Simulation summary

compound	space group	system	functional	remark	result	experimental value
tetragonal KHCl₂	I4/mcm, no. 140	-	AFQMC	-	cohesive energy (E_coh) 2.923 eV atom⁻¹	-
trigonal In₂Ga₅AlN₈	P3m1, no. 156	-	HSE06	-	calculated E_g 1.41 eV	-
tetragonal In₂Ga₂Sb₃As	P4mm, no. 99	-	HISS	-	calculated E_g 0.00 eV	-
CuAl3	P2/c	-	rev-vdW-DF2	-	density of states within about 0.2 eV of the Fermi energy 0.335 states/eV per atom	-
rhombohedral Sr₂NiCu	R3m, no. 160	-	PBEsol	-	c33 33.86 GPa; c44 5.46 GPa; Voigt-Reuss-Hill Poisson ratio ν_VRH 0.310; polycrystalline P-wave velocity 3.127 km/s; transverse sound velocity v_t of the polycrystalline aggregate 1.640 km/s; θ_D^el 178.2 K	-
orthorhombic TiSiO₄	Cmmm, no. 65	at 10 gigapascals	PET-OMAD-S (machine-learned potential)	-	volume 8.8 Å³ per atom	-
Li3MoO3F3	R3	+2% biaxial strain in the (0001) plane	r2SCAN	-	lowest zone-centre optic mode frequency (negative when imaginary) 154.5 1/cm; mean clamped-ion dielectric constant 2.803; static refractive index n(0) averaged over directions 1.674; double refraction (n_e − n_o) -0.131	-
orthorhombic Al₂SSe₂	Imm2, no. 44	-	PET-MAD-S 1.6+D3(BJ) (machine-learned potential)	-	volume 23.7 Å³ per atom	-
tetragonal Ti₆Mo₃WAl₂	I4mm, no. 107	-	PET-OMat-S (machine-learned potential)	-	bulk elastic modulus 139 GPa	-
rhombohedral GaS	R3̄m, no. 166	under uniaxial strain of -1.5% in the [0001] direction	r2SCAN+D3(BJ)	-	cell length a 3.590 angstrom; cell length c 22.83 angstrom; density 3.981 g/cm³; avg. NN distance r_NN 2.328 angstrom; shortest S–neighbor distance in the first coordination shell 2.328 angstrom; largest S–ligand distance in the first coordination shell 2.328 angstrom	unstrained GaS (3-layer polytype, R-3m): a = 3.605, c = 23.45 Å (powder X-ray diffraction); unstrained GaS (hexagonal (lamellar), P63/mmc): density 3.86 g/cm³
monoclinic CaTl₂I₄	C2/m, no. 12	-	MACE-MPA-0 (machine-learned potential)	doubtful: it relaxed to a cell whose proportions differ from the given one's by over 8%	volume 45.9 Å³ per atom	-
rhombohedral ordered CdS₀.₂Te₀.₈	R3m, no. 160	under uniaxial strain of +1.6% in the [11̄00] direction	HSE06	-	volume 33.4 Å³ per atom	-
Ta4VN5	P-6m2	-	PBEsol	without LO-TO splitting	highest optical phonon frequency at Γ 642 1/cm	-
CrB-type ScSi	Cmcm, no. 63	uniaxially strained by -3% along [010], zero transverse strain	PBEsol	without LO-TO splitting	highest optical phonon frequency at Γ 418 1/cm	-
BaLaS2F	P4/nmm	-0.5% biaxial strain in the (100) plane	r2SCAN+D4	-	E(ε) − E(0) 0.396 meV atom⁻¹; half-trace of the in-plane stress tensor (compression negative) -0.493 GPa	-
monoclinic MgCuGaSe₃	Cm, no. 8	-	r2SCAN+SOC	doubtful: it includes the strain energy of another functional's geometry	formation energy from the elements -0.84 eV atom⁻¹	-
hexagonal TaNi₅	P6̄2m, no. 189	uniaxially strained by -4.5% along [0001], zero transverse strain	HSE06	-	lowest zone-centre optic mode frequency (negative when imaginary) 153.1 1/cm	-
rhombohedral LuZrN₂	R3̄m, no. 166	-	rev-vdW-DF2	-	formation energy from the elements -2.08 eV atom⁻¹	-
rhombohedral MgBiO₃	R3̄, no. 148	(101̄0) plane strained biaxially by -2%	HSE06	-	cell length c 14.66 angstrom; density 7.190 g/cm³; avg. NN distance r_NN 2.048 angstrom; shortest Bi–neighbor distance in the first coordination shell 2.079 angstrom; largest Bi–ligand distance in the first coordination shell 2.345 angstrom; ε_⊥ (normal to the (101̄0) plane) 1.559 %	-
MgSc3N	Pm-3m	-	OFR2	-	formation energy from the elements -0.91 eV atom⁻¹	-
orthorhombic In₂Ga₂NSb₃	Pmm2, no. 25	-	HSE06	-	volume 26.2 Å³ per atom	-
hexagonal TiAg₃	P6₃/mmc, no. 194	-	optB88-vdW	-	density of states within about 0.2 eV of the Fermi energy 1.028 states/eV per atom; spin polarization near the Fermi level 26.15 %; largest local spin magnetic moment μ_spin 0.780 μB	-
Ti2ZrS4Se2	P3m1	+1% biaxial strain in the (0001) plane	r2SCAN+D3(BJ)	-	cell length a 3.579 angstrom; cell length c 17.46 angstrom; density 4.056 g/cm³; avg. NN distance r_NN 2.504 angstrom; shortest S–neighbor distance in the first coordination shell 2.432 angstrom; largest S–ligand distance in the first coordination shell 2.529 angstrom	-
orthorhombic Y₂SSe₂	Immm, no. 71	-	PBEsol	-	volume 26.8 Å³ per atom	-
In3GaP2Sb2	R3m	-	PBEsol	-	density of states within about 0.2 eV of the Fermi energy 0.038 states/eV per atom; polycrystalline shear modulus in the Voigt-Reuss-Hill approximation 26.90 GPa; E_Hill 69.35 GPa; c11 94.95 GPa; c12 36.99 GPa; c13 30.67 GPa	-
hexagonal ordered Mg₀.₅Zn₀.₅O	P6̄m2, no. 187	-	HSE06	-	calculated direct band gap 3.648 eV	Mg0.5Zn0.5O (alloy, P63mc): band gap 4.5 eV (film)
L10 AuCu	P4/mmm, no. 123	under uniaxial strain of -2% in the [100] direction	r2SCAN	-	volume 14.5 Å³ per atom	unstrained AuCu (P4/mmm): volume 14.39 Å³/atom (diffraction)
cubic ordered In₀.₂₅Al₀.₇₅As	P4̄3m, no. 215	under uniaxial strain of -1.6% in the [001] direction	PBEsol	-	lowest zone-centre optic mode frequency (negative when imaginary) 65.23 1/cm; lattice thermal conductivity at 300 K, averaged over x, y and z 22.71 W/mK; 300 K lattice thermal conductivity (LTC) transverse to the c axis 23.10 W/mK; lattice thermal conductivity in the c direction at 300 K 21.95 W/mK; κ_l,avg (300 K, no isotope scattering) 22.75 W/mK	-
trigonal SiC	P3m1, no. 156	under uniaxial strain of -1.5% in the [112̄0] direction	Vashishta (force field)	without LO-TO splitting	highest optical phonon frequency at Γ 1035 1/cm	unstrained SiC (3-layer polytype, F-43m): highest zone-centre phonon 795 cm⁻¹ (Raman)
trigonal GaB₂P₃	P3m1, no. 156	-	WC	-	polycrystalline shear modulus in the Voigt-Reuss-Hill approximation 78.05 GPa; E_Hill 193.0 GPa; c11 211.8 GPa; c12 54.77 GPa; c13 68.96 GPa; c33 310.1 GPa	-
orthorhombic ordered Si₀.₅Sn₀.₅	Iba2, no. 45	-	PET-MAD-S 1.6 (machine-learned potential)	-	volume 24.7 Å³ per atom	-
trigonal RbAlAsH	P3m1, no. 156	-	MS2	-	calculated E_g 2.66 eV	-